Formula; Symmetry; observed; Functional; Result
CuIn4AlSe8; P-42m; -; r2SCAN+rVV10 shifted to the HSE06 gap; "RI (long-wavelength limit) 2.67; optical dielectric constant 7.10; refractive index at 589 nm 2.90; birefringence in the long-wavelength limit 0.086; birefringence Δn at 589 nm 0.169; photon energy hν at the 1 per micron onset of direct absorption 1.36 eV"
ZnIn2Se4; R3m; ZnIn2Se4 (I-4): electronic permittivity 6.84 (film, nanostructure, transmittance and reflectance); r2SCAN+rVV10 shifted to the HSE06 gap; "RI (long-wavelength limit) 2.88; optical dielectric constant 8.30; refractive index at 589 nm 3.31; birefringence in the long-wavelength limit 0.246; birefringence Δn at 589 nm 0.570; photon energy hν at the 1 per micron onset of direct absorption 0.80 eV"
KFeGe2O6; C2/c; -; r2SCAN+U shifted to the HSE06 gap; "RI (long-wavelength limit) 1.85; optical dielectric constant 3.41; refractive index at 589 nm 1.89; birefringence in the long-wavelength limit 0.068; birefringence Δn at 589 nm 0.080; ν_d 26"
Cs3Cd2GeCl9; P-3m1; -; r2SCAN+rVV10 shifted to the HSE06 gap; "RI (long-wavelength limit) 1.92; optical dielectric constant 3.69; refractive index at 589 nm 2.00; birefringence in the long-wavelength limit 0.001; birefringence Δn at 589 nm 0.000; photon energy hν at the 1 per micron onset of direct absorption 3.59 eV"
Ag2HfF8; P-3m1; -; r2SCAN shifted to the HSE06 gap; "RI (long-wavelength limit) 2.11; optical dielectric constant 4.44; refractive index at 589 nm 2.57; birefringence in the long-wavelength limit 1.242; birefringence Δn at 589 nm 2.110; ν_d 1.8"
Ba3AsN; C2/m; -; r2SCAN+rVV10 shifted to the HSE06 gap; "RI (long-wavelength limit) 2.89; optical dielectric constant 8.36; refractive index at 589 nm 3.68; birefringence in the long-wavelength limit 0.294; birefringence Δn at 589 nm 0.602; photon energy hν at the 1 per micron onset of direct absorption 1.86 eV"
Rb2Pa(BO3)2; R-3m; -; r2SCAN shifted to the HSE06 gap; "RI (long-wavelength limit) 1.70; optical dielectric constant 2.89; refractive index at 589 nm 1.72; birefringence in the long-wavelength limit 0.068; birefringence Δn at 589 nm 0.071; ν_d 43"
K2Tl2CrCl6; C2/m; -; r2SCAN+U+rVV10 shifted to the HSE06 gap; "RI (long-wavelength limit) 1.75; optical dielectric constant 3.08; refractive index at 589 nm 1.79; birefringence in the long-wavelength limit 0.038; birefringence Δn at 589 nm 0.044; ν_d 31"